When ZrNb5CN5 in P4mm is calculated with PET-OMat-S (machine-learned potential), the average volume per atom is 11.4 Å³ per atom.
As measured, NbN (Fm-3m) has a volume of 10.50 Å³/atom (diffraction). We ran DFT-LDA on NbN in I4_1md, #109 and found that its average volume per atom is 10.4 Å³ per atom.
We ran PET-OMat-S (machine-learned potential) on SrIr2 in Fd-3m and found that its average volume per atom is 19.4 Å³ per atom.
We ran Stillinger-Weber (force field) on CdHgZn2S4 in Cm, #8 and found that its average volume per atom is 22.2 Å³ per atom.